Computed values

- CoCu [R-3m]: DFT (PBE) average volume per atom 11.4 Å3/atom
- Cs2Sn2Cl3Br3 [P4mm], biaxially strained by -0.8% in the (110) plane: DFT (PBEsol) (remark: doubtful) E_strained − E_unstrained 0.552 meV per atom
- LaLuAl2O6 [Pmma], biaxially strained by -3.6% in the (010) plane: PBE0@PBE theoretical Eg (direct) 6.681 eV
- indium orthoniobate [Cmmm]: DFT (PBE) electron band mass 0.65 m₀
- HgGaSSe, two-dimensional crystal: DFT (PBEsol) density of states within about 0.2 eV of the Fermi energy 0.446 states/eV per atom, mean in-plane stiffness (2D Young's modulus) 32.05 N/m
- YScSi2O7 [C2]: DFT (PBEsol) theoretical band gap 4.57 eV
- TiHf3Se4Te4 [P3m1]: SevenNet-l3i5 (machine-learned potential) (remark: doubtful: it includes the strain energy of another functional's geometry) enthalpy of formation -1.04 eV atom⁻¹
- SnGe [C2/m], biaxially strained by +1.5% in the (010) plane: DFT (PBE) average volume per atom 24.4 Å3/atom
- diamond (carbon): AM05 average volume per atom 5.6 Å3/atom [lab value: volume 5.67 Å³/atom (313 K, diffraction)]
- RuCo2NiSi8 [C2/m], +2% biaxial strain in (100), no Poisson relaxation: DFT (r2SCAN) theoretical band gap 0.00 eV
- Ti2SiGe [Pmmm]: DFT (PBE) longest Si–X distance (X = first-shell neighbor) 2.921 Å
- copper [Fm-3m], biaxially strained by -1% in the (001) plane: DFT (PBEsol) ρ_calc 9.413 g/cm3, mean distance to the closest neighbouring atom 2.490 Å, shortest Cu–neighbor distance in the first coordination shell 2.490 Å, longest Cu–X distance (X = first-shell neighbor) 2.523 Å [lab value: unstrained Cu (Fm-3m): density 8900 kg/m³ (300 K)]
- MnSnBi [Fmmm], biaxially strained by -2.25% in the (010) plane: DFT (r2SCAN) density of states within about 0.2 eV of the Fermi energy 0.551 states/eV per atom, spin polarisation in the vicinity of the Fermi level -30.97 %, largest local magnetic moment (spin contribution) 3.594 Bohr magnetons
- Ag3In [Cmmm]: DFT (r2SCAN) (remark: doubtful) average Fermi velocity 10.91 10⁵ m/s
- Ga7AlP3As5 [Cm], biaxially strained by +0.8% in the (001) plane: r²SCAN+D3(BJ) theoretical Eg (direct) 1.385 eV
- wurtzite SiGe [P6_3mc], uniaxial strain ∥ [0001]: -2.4%: GFN1-xTB (tight binding) (remark: without LO-TO splitting) maximum zone-center phonon frequency (no LO-TO splitting) 346 cm⁻¹ [lab value: Si0.5Ge0.5 (diamond-type random alloy, Fd-3m): highest zone-centre phonon 490 cm⁻¹ (film, 300 K, Raman scattering)]
- Li2CoCl4 [Cmmm], biaxially strained by -1.5% in the (001) plane: DFT (PBE) net spin moment 0.43 Bohr magnetons per atom [lab value: unstrained Li2CoCl4 (Cmmm): saturation moment per atom 0.34 μB (powder, in a saturating field, 2.5 K, SQUID magnetisation at 70 kOe)]
- La2Ag3Cu3Al4 [Amm2]: r²SCAN+D3(BJ) (remark: doubtful: it includes the strain energy of another functional's geometry) enthalpy of formation -0.34 eV atom⁻¹
- ScSbSeTe2, two-dimensional crystal, both in-plane lattice constants changed by -1.2%: PET-OMAD-S (machine-learned potential) E_strained − E_unstrained 1.779 meV per atom, average in-plane stress (tensile positive) -0.847 N/m
- HfNbCN [P3m1]: DFT (PBE) enthalpy of formation -0.70 eV atom⁻¹
- HfNb5N6 [P-31m]: MACE-MPA-0 (machine-learned potential) compression modulus 362 GPa
- SrBi2TiO6 [R32]: DFT (PBEsol) hole effective mass (harmonic mean over directions) 0.565 m₀
- Sr2TiSnO6 [Fm-3m], on the lattice of Sr2ZrSnO6: DFT (PBEsol) theoretical Eg (direct) 2.760 eV
- Ba4Y2ScSbSe10 [Cm]: PET-OMat-S (machine-learned potential) min. optical phonon freq. at Γ (imag. as negative) 24.26 cm⁻¹